DFT-r2SCAN run on Zr₂CN in #166 finished: shear modulus = 180 GPa, E-modulus = 436 GPa
DFT-r2SCAN run on SnTh₂ in #140 finished: shear modulus = 39 GPa, E-modulus = 101 GPa
DFT-r2SCAN run on TaRhSi in Pnma finished: shear modulus = 131 GPa, E-modulus = 336 GPa
r2SCAN+rVV10 run on Pb₄AuCs₃ in #115 finished: shear modulus = 9 GPa, E-modulus = 22 GPa
DFT-r2SCAN run on Zr2CuSb3 in P-4m2 finished: shear modulus = 48 GPa, E-modulus = 123 GPa
DFT-r2SCAN run on W₄Ta₂GeB in #47 finished: shear modulus = 133 GPa, E-modulus = 342 GPa
DFT-r2SCAN run on Ti3Mn3BP2 in P-62m finished: shear modulus = 128 GPa, E-modulus = 296 GPa
DFT-r2SCAN run on Al₂Cu₃ in #164 finished: shear modulus = 55 GPa, E-modulus = 144 GPa [experiment: Al2Cu3 (δ): Young's modulus = 174.4 GPa (indentation modulus, assumed Poisson ratio 0.30, diffusion couple layer, Berkovich nanoindentation)]
r2SCAN+rVV10 run on Re₃SiAs₆ in #139 finished: shear modulus = 124 GPa, E-modulus = 305 GPa
DFT-r2SCAN run on V2InN in P63/mmc finished: shear modulus = 62 GPa, E-modulus = 161 GPa
DFT-r2SCAN run on spinel zinc iron oxide finished: shear modulus = 71 GPa, E-modulus = 188 GPa [experiment: shear modulus = 62.5 GPa (single crystal, Hill average of ultrasonic elastic constants of Watanabe et al.)]
DFT-r2SCAN run on Os₂SbS₃ in #12 finished: shear modulus = 102 GPa, E-modulus = 251 GPa
DFT-r2SCAN run on TiMnFe in Cmcm, no spin finished: shear modulus = 75 GPa, E-modulus = 204 GPa
DFT-r2SCAN run on Be₄PtIr₃La in #107 finished: shear modulus = 58 GPa, E-modulus = 156 GPa
DFT-r2SCAN run on Ni₂ZrLu in #38 finished: shear modulus = 34 GPa, E-modulus = 94 GPa
DFT-PBE run on MoOsB in Pnma finished: shear modulus = 89 GPa, E-modulus = 244 GPa
r2SCAN+rVV10 run on In₅NaSe₅S₃ in #160 finished: shear modulus = 13 GPa, E-modulus = 37 GPa
DFT-r2SCAN run on Lu₇P₃S₆ in #162 finished: shear modulus = 49 GPa, E-modulus = 117 GPa
r2SCAN+rVV10 run on SmCuS2 in P21/c finished: shear modulus = 46 GPa, E-modulus = 117 GPa
r2SCAN+rVV10 run on Fr₂BeOsC₆N₆ in #225 finished: shear modulus = 16 GPa, E-modulus = 45 GPa
DFT-r2SCAN run on VPbRbO₄ in #173 finished: shear modulus = 6.5 GPa, E-modulus = 18 GPa
DFT-r2SCAN run on NaOsO3 in R-3c finished: shear modulus = 87 GPa, E-modulus = 225 GPa
DFT-PBE run on ReWTa₂B₆ in #38 finished: shear modulus = 178 GPa, E-modulus = 449 GPa
DFT-r2SCAN run on AlAuNb in #91 finished: shear modulus = 87 GPa, E-modulus = 224 GPa